First-principles data

GFN1-xTB (tight binding) run on InB4N5 (I-4) finished: bulk modulus B0 = 270 GPa
PBEsol run on Na2LaInSe4 (P2/m) finished: average electron effective mass = 0.12 m₀
revPBE0 run on Ca3AsClBr2 (P4/mmm) finished: calculated band gap = 3.35 eV
optB88-vdW run on TaSe₅ (Cmcm), -1% biaxial strain in the (100) plane finished: density of states within about 0.4 eV of the Fermi energy = 0.365 states/eV per atom
r²SCAN run on LuCsTe₂ (P6₃/mmc) finished: orientationally averaged effective hole mass (harmonic average) = 0.412 m₀, Voigt–Reuss–Hill shear modulus = 18.27 GPa, VRH Young's modulus = 45.59 GPa, elastic constant C11 = 52.18 GPa, elastic constant C12 = 18.38 GPa
LDA run on La₂Ba₂O₅ (P4/mmm) finished: average electron effective mass = 0.41 m₀
HSE06+BSE run on Tl2LiAgBr2Cl2 (Pmm2) finished: power reflection coefficient at 589 nm = 15.83 %, 589 nm refractive index = 2.322
revTPSS run on Mg₂HgS₂Te (P3m1) finished: mean atomic volume = 27.1 Å³ per atom
PBEsol run on Al₂ScLaO₆ (Imm2), -1.6% biaxial strain in the (001) plane finished: orientationally averaged effective hole mass (harmonic average) = 1.026 m₀, E_strained − E_unstrained = 6.734 meV per atom, mean in-plane stress (negative in compression) = -6.445 GPa
r²SCAN run on Pt₂Co₃Si₅ (C2/m) finished: density of states within about 0.2 eV of the Fermi energy = 0.394 states/eV per atom
r²SCAN+D3(BJ) run on C14H16Cl2N2O6 (P-1), at 2 GPa finished: mean atomic volume = 8.4 Å³ per atom; vs expt.: C14H16Cl2N2O6 (P-1) at ambient pressure: volume = 9.91 Å³/atom (180 K, diffraction)
mBJ run on Cs2Sr2PAs (P4mm) finished: calculated direct band gap = 2.375 eV
HSE06 run on SrCdPBr (R3m) finished: calculated direct band gap = 2.032 eV
PBEsol run on GaBi (Pm-3m) finished: calculated band gap = 0.00 eV
MACE-MPA-0 (machine-learned potential) run on Pt₃Nb (Pm3̄m), -0.75% uniaxial strain along [001] finished: E_strained − E_unstrained = 0.525 meV per atom, applied uniaxial stress (σ > 0 for tension) = -1.395 GPa
r²SCAN+D3(BJ) run on ZnSnS3 (R-3) finished: lattice parameter a = 6.358 Å, unit-cell parameter c = 18.17 Å, density = 4.391 g/cm^3, average nearest-neighbor distance = 2.321 Å
HSE06 run on VNi₂PO₇ (Cm), spins parallel finished: maximum spin magnetic moment on a single atom = 1.739 Bohr magnetons
PBEsol run on chalcopyrite TlCuTe₂ finished: lattice parameter a = 6.233 Å, unit-cell parameter c = 12.53 Å, density = 7.136 g/cm^3, average nearest-neighbor distance = 2.630 Å
MACE-MPA-0 (machine-learned potential) run on IrNb₃ (Pm3̄n), -2.4% biaxial strain in the (111) plane finished: mean atomic volume = 17.0 Å³ per atom; vs expt.: unstrained IrNb3 (Pm-3n): volume = 16.89 Å³/atom (diffraction)
PET-OMat-S (machine-learned potential) run on L10 PtFe, +3% shear strain between [110] and [001] finished: E_strained − E_unstrained = 4.187 meV per atom, σ_shear = 3.201 GPa
GLLB-SC run on HP1-SiS₂, -3.6% uniaxial strain along [001], other dimensions held finished: orientationally averaged effective hole mass (harmonic average) = 1.395 m₀
SevenNet-0 (machine-learned potential) run on Cr3Sn (Pm-3n) finished: polycrystalline P-wave velocity = 5.715 km s⁻¹, transverse wave speed cT in a polycrystalline solid = 2.229 km s⁻¹, Debye temperature from elastic wave velocities = 317.7 K
LDA run on TaNb3Ni8Cu4 (Fmm2), at 10 GPa finished: density of states within about 0.4 eV of the Fermi energy = 0.607 states/eV per atom
MS-PBEl run on ordered InP₀.₂As₀.₈ (R3̄m) finished: calculated band gap = 0.00 eV